Computed values

Within vdW-DF, the (100) surface of ScPd7Ga2 in I4/mmm (6.0 Å film) is found to have a mean density of states in a window of roughly ±0.2 eV centred on E$_{F}$ of 0.405 states/eV per atom.

Within r2SCAN+rVV10, a Pb dopant on a Hf site in 1T-HfSe$_{2}$ (sublattice concentration 1/9) is found to have a calculated largest E$_{g}$ near the Fermi energy of 0.708 eV and a calculated energy of the lowest unoccupied state relative to the highest occupied state of 0.000 eV. As measured, undoped HfSe2 (P-3m1) has a band gap of 1.1 eV.

The (100) surface of Y3GeTe2 in Immm (6.3 Å film) was studied in DFT (LDA), where its calculated energy band gap equals 0.00 eV.

Within hybrid DFT (HSE06), the (1 1 0) surface plane of Ga$_{2}$IrSc in Cmcm, #63 (t$_{film}$ = 7.7 Å) (remark: doubtful: it includes the strain energy of another functional's geometry) is found to have a surface energy per unit area of 1.88 J/m².

Within r2SCAN+SOC, the (1 1 1) surface plane of L12 Rh$_{3}$Ta (t$_{film}$ = 11.1 Å) is found to have a surface energy per unit area of 2.62 J/m².

Se_B in Rh2NiInB in P2/m, #10 (sublattice concentration 1/6) was studied in DFT-PBEsol, where its substitution energy E$_{sub}$ equals 2.56 eV.

The (11$\bar{2}$0) surface plane of ordered Mg$_{0.4}$Zn$_{0.6}$S$_{0.6}$Te$_{0.4}$ in R3m, #160 (t$_{film}$ = 8.2 Å) was studied in HSEsol, where its ionization energy equals 6.12 eV.

A Fe dopant on a Pd site in InPd in Pm$\bar{3}$m, #221 (dopant: Fe, 25%) was studied in DFT (r2SCAN), where its mean density of states in a window of roughly ±0.4 eV centred on E$_{F}$ equals 0.357 states/eV per atom, its DOS spin polarization near E$_{F}$ equals -13.53 %, its total spin magnetic moment of the cell equals 2.071 Bohr magnetons and its maximum spin magnetic moment on a single atom equals 2.610 Bohr magnetons.

A neutral Ge vacancy (next to 1 Ge, 1 Rh and 7 Y) in Y3RhGe3 in P-1 (28-atom cell, from the pure elements) was studied in PET-MAD-S 1.6 (machine-learned potential), where its formation enthalpy equals 2.83 eV.

A (010) film of TiMo3 (about 9 Å thick ({110} on the underlying cubic axes), with Al for the outermost Ti) was studied in DFT (r2SCAN), where its mean density of states in a window of roughly ±0.2 eV centred on E$_{F}$ equals 0.687 states/eV per atom.

Within HISS, the (0 0 1) surface plane of Ag$_{4}$TeO$_{5}$ in I4/m, #87 (t$_{film}$ = 5.9 Å) is found to have a calculated energy band gap of 1.71 eV.

Ir$_{4}$Ru$_{5}$ in I4/mmm, #139 was studied in r2SCAN+SOC, where its mean density of states in a window of roughly ±0.2 eV centred on E$_{F}$ equals 0.883 states/eV per atom.